Computed values

Measurements on La2Mn2O3Se2 (I4/mmm) find an optical gap of 1.38 eV (powder, absorption onset). We ran DFT (LDA) on tetragonal La₂Mn₂O₃Se₂ (#139) and found that its calculated electronic band gap is 0.53 eV.

We ran DFT-PBEsol on Sn2SSe (R-3m) and found that its ρ is 5.814 g/cc, its mean nearest-neighbour distance is 2.899 angstrom, its lattice parameter a is 4.131 angstrom, its length of lattice vector c is 20.20 angstrom and its average distance from the Sn site to its 6 nearest neighbors is 2.920 angstrom.

We ran DFT-r2SCAN on MgCd5S3Se3 (P3m1) and found that its cell volume per atom is 26.7 Å³/atom.

When Al0.5In0.5N (alloy, wurtzite, P63mc) is measured, the optical gap is 2.56 eV (film, sputtered on sapphire, degenerate n-type 10^20-10^21 cm-3, Burstein-Moss shifted). We ran HSE06@PBE on tetragonal InAlN₂ (#122) ((001) biaxial strain, ε = +3.6%) and found that its calculated electronic band gap is 2.21 eV.

We ran rigid-ion Morse (force field) on monoclinic GeSi₃O₈ (#5) (uniaxial strain ε = -0.5% along [010]) and found that its cell volume per atom is 14.4 Å³/atom.

We ran optB88-vdW on monoclinic W₂Re₂SeTe₇ (#6) and found that its cell volume per atom is 26.3 Å³/atom.

We ran DFT-PBE on tetragonal WMoO₆ (#99) (remark: doubtful: the gap is so narrow that the bands may be inverted) and found that its conduction-band effective mass is 0.23 m_0.

Experimentally, HfO2 (phase not stated) has a band gap of 5.68 eV (approximate value). When rutile HfO2 (P42/mnm) is calculated with revPBE, the calculated electronic band gap is 4.01 eV.

We ran DFT-PBE on a sheet of BiCl3 and found that its ionization potential is 7.78 eV.

When rhombohedral TaWC₂ (#166) ((101̄0) biaxial strain, ε = -3%) is calculated with PET-MAD-S 1.6 (machine-learned potential), the cell volume per atom is 10.4 Å³/atom.

When trigonal Cd₃SeTe₂ (#156) is calculated with HSEsol, the calculated lowest direct bandgap is 1.005 eV.

We ran DFT-HSE06 on SrPbTi2O6 (I-42m) (on the lattice of SrCaTi2O6) and found that its calculated lowest direct bandgap is 3.435 eV.

When trigonal WNb₃S₇Se (#156) is calculated with DFT (LDA) (remark: doubtful), the average DOS within approximately ±0.4 eV of the Fermi level is 0.536 states/eV per atom.

When Cd2SeTe (P-4m2) is calculated with DFT-PBEsol, the ΔHf is -0.46 eV atom⁻¹.

We ran DFT-r2SCAN on monoclinic Mg₂YNbO₆ (#9) and found that its ΔHf is -3.16 eV atom⁻¹.

When α-silicon nitride is calculated with DFT-PBE, the lowest zone-centre optic mode frequency (negative when imaginary) is 194.2 cm-1.

In experiments on unstrained C (diamond, Fd-3m), the electron mass is 0.386 m_e (single crystal, conductivity, time-resolved cyclotron resonance). When lonsdaleite (carbon) ((0001) in-plane biaxial strain of +1.6%, no out-of-plane cell relaxation) is calculated with non-SCC DFTB (tight binding), the conduction-band effective mass is 0.50 m_0.

We ran DFT-PBEsol on vacancy-ordered double perovskite rubidium hexachlorostannate (remark: doubtful) and found that its mh* (harmonic average over directions) is 1.446 m_0.

Experimentally, Sr4Bi3 (I-43d) has a = 10.101 Å (diffraction). When Sr4Bi3 (I-43d) is calculated with DFT-PBE, the lattice parameter a is 10.21 angstrom, the ρ is 6.106 g/cc, the mean nearest-neighbour distance is 3.416 angstrom, the shortest Bi–neighbor distance in the first coordination shell is 3.416 angstrom and the longest center-to-vertex distance in the Bi coordination polyhedron is 3.656 angstrom.

We ran optB88-vdW on tetragonal Co₂NiSi₆ (#139) ((100) biaxial strain, ε = +2%) and found that its average DOS within approximately ±0.2 eV of the Fermi level is 0.274 states/eV per atom.

We ran DFT (LDA) on trigonal MnFe₂ (#164) ((0001) biaxial strain, ε = +0.75%) and found that its average DOS within approximately ±0.2 eV of the Fermi level is 1.439 states/eV per atom, its average vF is 2.536 10⁵ m/s, its spin polarization around the Fermi energy is 43.92 % and its maximum local spin moment is 1.988 μB.

Experiment gives Al2SiO5 (Pnnm) a = 7.793, b = 7.897, c = 5.556 Å (diffraction, on the paper's own axes). Experiment gives unstrained Al2SiO5 (andalusite, Pnnm) a density of 3.1426 g/cm³ (from X-ray cell). When Al2SiO5 (Pnnm) (+1.5% uniaxial strain along [001]) is calculated with DFT-PBEsol, the lattice parameter a is 7.751 angstrom, the b-axis length is 7.895 angstrom, the length of lattice vector c is 5.667 angstrom, the ρ is 3.103 g/cc, the mean nearest-neighbour distance is 1.711 angstrom and the shortest O–neighbor distance in the first coordination shell is 1.629 angstrom.

We ran DFT-PBEsol on cubic lead titanate (#221) (remark: doubtful) and found that its conduction-band effective mass is 0.68 m_0.

When monoclinic InGa₃N₄ (#8) ((100) in-plane biaxial strain of +3%, no out-of-plane cell relaxation) is calculated with DFT-PBE, the strain-induced change in total energy is 25.34 meV atom⁻¹ and the mean in-plane stress (negative in compression) is 9.725 GPa.